Simulation summary

| Compound | Symmetry | Case | Theory | Remark | Result | measured |
|---|---|---|---|---|---|---|
| tetragonal GaPO₄ | I4̄ | (100) facet, 7.4 Å film | GGA-PBE | doubtful: it includes the strain energy of another functional's geometry | surface energy σ 0.88 J m⁻² | - |
| Si4SnGe3 | Pm | - | PET-OMAD-S (machine-learned potential) | - | mean atomic volume 22.6 Å3/atom | - |
| monoclinic ordered GeS₀.₅Te₀.₅ | Cm | (010) facet, 6.1 Å film | revPBE | - | electron affinity 3.91 eV | - |
| monoclinic HfY₂SiO₇ | Cm | (010) facet, 9.2 Å film | GGA-PBEsol | - | calculated E_g^dir 4.028 eV | - |
| hexagonal MoVS₂Te₂ | P6̄m2 | As-for-S substitution, 25% As | PBE+D3(BJ) | - | a 3.329 angstrom; unit-cell parameter c 12.43 angstrom; average nearest-neighbor distance at the 3-coordinate dopant site 2.545 angstrom; change in cell volume per atom 1.102 % | - |
| CdO | F-43m | (110) surface, 5.4 Å film | LDA | - | electron affinity 5.19 eV | - |
| 4H-Cu | P6₃/mmc | - | CHGNet 0.3.0 (machine-learned potential) | - | mean atomic volume 11.8 Å3/atom | Cu (Fm-3m): volume 11.49 Å³/atom (180 K, diffraction) |
| trigonal K₂GeF₆ | P3̄m1 | (101̄0) facet, 14.6 Å film | RPBE | - | electron affinity 0.78 eV | - |
| CuPt-ordered In₀.₅Ga₀.₅P | - | (112̄0) facet, 8.0 Å film | PBEsol+D3(BJ) | - | VBM depth below vacuum 5.34 eV | - |
| orthorhombic AlLaO₃ | Imma | - | LAK | - | mean atomic volume 11.1 Å3/atom | AlLaO3 (Pm-3m): volume 11.08 Å³/atom (diffraction) |
| W2AlGaB2 | C2 | Pb substituting for Al, 1 in 5 | GGA-PBE | - | substitution energy 3.86 eV | - |
| TaMoS4 | P-6m2 | N substituting for S (next to 3 Mo), 1 in 16 | PBE+D3(BJ) | - | N(E) within ~0.4 eV of E_F 0.377 states/eV per atom | - |
| orthorhombic TaTi | Cmmm | (010) facet, 9.3 Å film | vdW-DF-cx | doubtful: it includes the strain energy of another functional's geometry | surface energy σ 2.42 J m⁻² | - |
| rhombohedral Ti₂CN | R3̄m | - | LDA | - | a 2.983 angstrom; unit-cell parameter c 29.23 angstrom; mass per unit volume 5.384 g/cm^3; ⟨d_NN⟩ 2.099 angstrom; minimum interatomic distance 2.092 angstrom | - |
| InAlAsSb | P3m1 | (11-20) surface, 8.6 Å film | GGA-PBE | - | VBM depth below vacuum 5.04 eV | - |
| orthorhombic MoGeSi | Fdd2 | (010) facet, 6.6 Å film | PET-MAD-S 1.6 (machine-learned potential) | - | surface energy σ 1.72 J m⁻² | - |